GeBi2Te4 (R3m, No. 160) by r2SCAN+rVV10 => cell volume per atom 33 Å3/atom [lab value: GeBi2Te4 (R-3m): volume = 29.61 Å³/atom (diffraction)]